First-principles data

[PBEsol] PdCd (Pm-3m, cubic): density of states within about 0.2 eV of the Fermi energy = 0.400 states/eV per atom
[MACE-MPA-0 (machine-learned potential)] LiHg2TlTe2Se2 (C2, monoclinic): polycrystalline shear modulus in the Voigt-Reuss-Hill approximation = 10.38 GPa, Hill-averaged Young's modulus = 27.67 GPa, νH = 0.332, longitudinal sound velocity vl (polycrystalline) = 2.517 km s⁻¹, transverse wave speed cT in a polycrystalline solid = 1.261 km s⁻¹, Debye temperature from elastic wave velocities = 131.8 K
[r²SCAN+D4+SOC] FrLi3S2 (P-3m1), +2% biaxial strain in the (10-10) plane: atomic volume = 33.6 Å³/atom
[SevenNet-0+D3(BJ) (machine-learned potential)] Na2SrSnS4 (I-42m, tetragonal): atomic volume = 22.3 Å³/atom [experimental value: Na2SrSnS4 (R3c): volume 24.32 Å³/atom (296 K, diffraction)]
[PBEsol] BaHfP2O8 (P-3m1), +0.75% biaxial strain in the (0001) plane: total energy per atom referenced to zero strain = 1.162 meV per atom, average in-plane stress (tensile positive) = 1.657 GPa
[PBEsol] FeIr3 (I4/mmm, tetragonal): min. optical phonon freq. at Γ (imag. as negative) = 135.2 cm-1
[SevenNet-l3i5 (machine-learned potential)] Al3PBi2 (P3m1, trigonal): E_form = -0.08 eV per atom
[HSE06] HfNb (P21/m, monoclinic): calculated band gap = 0.00 eV [experimental value: HfNb (phase not stated): band gap 0 eV (a metal, no gap)]
[HSE06] ordered NaInTe0.5Se1.5 (C2, monoclinic): calculated band gap = 2.29 eV
[HSEsol] BaAgAl (P4/nmm, tetragonal): calculated band gap = 0.00 eV
[vdW-DF] La2AgMg (Amm2) (remark: doubtful: it relaxed to a cell whose proportions differ from the given one's by over 8%): compression modulus = 34 GPa
[PET-OMAD-S (machine-learned potential)] In3GaAlSb5 (R3m): min. optical phonon freq. at Γ (imag. as negative) = 27.98 cm-1, lattice thermal conductivity (κxx + κyy + κzz)/3 at room temperature = 7.952 W/(m K), basal-plane (⊥ c) lattice thermal conductivity at room temperature = 8.956 W/(m K), phonon thermal conductivity along the c-axis at room temperature = 5.943 W/(m K), average lattice thermal conductivity of the isotopically pure crystal at room temperature = 8.005 W/(m K)
[PET-OMAD-S (machine-learned potential)] ZrAuIn (P63mc, hexagonal): Debye temperature from elastic wave velocities = 240.9 K
[r²SCAN] MgCd2SbClI2 (Pm): average electron effective mass = 0.24 m0
[r²SCAN] ordered Sr0.5Ca0.5CdSn (P3m1, trigonal): E_form = -0.61 eV per atom
[vdW-DF-cx] ScInN2 (R3m), +0.75% uniaxial strain along [0001]: atomic volume = 15.2 Å³/atom
[rVV10] NiGe (P4/nmm, tetragonal): atomic volume = 13.8 Å³/atom [experimental value: NiGe (Pnma): volume 13.40 Å³/atom (diffraction)]
[PBEsol] Sr2MnO2Cl2 (I4/mmm, tetragonal), +1.6% uniaxial strain along [001]: net magnetic moment μ = 0.60 μ_B/atom
[PET-MAD-S 1.6 (machine-learned potential)] Cs2AuBr (R3m): E_form = -1.19 eV per atom
[HSEsol] ordered ScZn0.75Cd0.25Sn (Imm2, orthorhombic) (remark: doubtful: the cell and its end members may not have kept one structure): E_mix (ref. ScZnSn and ScCdSn, both P63/mmc) = 7.833 meV per atom
[HSE06] LaAuCo2 (R3m, rhombohedral) (remark: doubtful: it relaxed to a cell whose proportions differ from the given one's by over 8%): density of states within about 0.2 eV of the Fermi energy = 0.485 states/eV per atom, spin polarization around the Fermi energy = -37.75 %, largest atomic spin magnetic moment = 2.117 μ_B
[PBEsol] Au8SF6 (R-3, rhombohedral): polycrystalline shear modulus in the Voigt-Reuss-Hill approximation = 13.52 GPa, Hill-averaged Young's modulus = 38.59 GPa, stiffness matrix element C11 = 102.7 GPa, stiffness matrix element C12 = 79.61 GPa, stiffness matrix element C13 = 82.71 GPa, stiffness matrix element C33 = 105.9 GPa
[AM05] SrCaAlNbO6 (F-43m): average electron effective mass = 0.82 m0
[PET-OMat-S (machine-learned potential)] NiCdGa (Amm2, orthorhombic): E_form = -0.13 eV per atom